SiB3 (Imma): calculated and measured properties

### Band gap
| source | value | notes |
|---|---|---|
| SCAN | 1.63 eV | calculated |
| DD-r²SCANH | 2.07 eV | calculated |
| HSE06 | 2.16 eV | calculated |
| TASK | 1.56 eV | calculated |
| r²SCAN | 1.54 eV | calculated |
| GW (G0W0@r²SCAN) | 2.24 eV | calculated |
| r²SCAN+rVV10 | 1.51 eV | calculated |
| lab | 2.0 eV | diffuse reflectance |

### Density
| source | value | notes |
|---|---|---|
| r²SCAN+rVV10 | 2.47 g/cm³ | calculated |
| SCAN | 2.49 g/cm³ | calculated |
| r²SCAN | 2.47 g/cm³ | calculated |
| HSE06 | 2.48 g/cm³ | calculated |
| lab | 2.52 g/cm³ | orthorhombic |